DFT results

- GaB3N2P2 (Imm2), under biaxial strain of +0.8% in the (010) plane: PBE+D3(BJ) (remark: without LO-TO splitting) highest Γ-point phonon frequency 1184 cm-1
- PbAl2TiO6 (P-3m1): SevenNet-l3i5 (machine-learned potential) (remark: without LO-TO splitting) highest Γ-point phonon frequency 762 cm-1
- K2WO4 (C2/m), under biaxial strain of -0.8% in the (001) plane: PET-OMAD-S (machine-learned potential) (remark: without LO-TO splitting) highest Γ-point phonon frequency 918 cm-1; vs experiment: unstrained K2WO4 (C2/m): highest zone-centre phonon = 927 cm⁻¹ (powder, Raman spectroscopy)
- ZrO2 (Fm-3m), constrained to the CeO2 lattice: DFT (PBEsol) (remark: without LO-TO splitting) highest Γ-point phonon frequency 417 cm-1; vs experiment: unstrained ZrO2 (monoclinic, P21/c): highest zone-centre phonon = 757 cm⁻¹ (highest Raman-active mode, Raman spectroscopy)
- CuAlC2O6 (R-3), +1.5% (0001) biaxial strain, out-of-plane dimension fixed: DFT (PBEsol) (remark: without LO-TO splitting) highest Γ-point phonon frequency 1396 cm-1
- hexagonal GeSb4Te7: rVV10 (remark: without LO-TO splitting) highest Γ-point phonon frequency 158 cm-1
- LiCoF4 (P21/c): DFT (PBE) (remark: not the ground state; without LO-TO splitting) highest Γ-point phonon frequency 563 cm-1
- Cd2SeTe (R3m), under biaxial strain of +1.5% in the (0001) plane: vdW-DF2 (remark: without LO-TO splitting) highest Γ-point phonon frequency 153 cm-1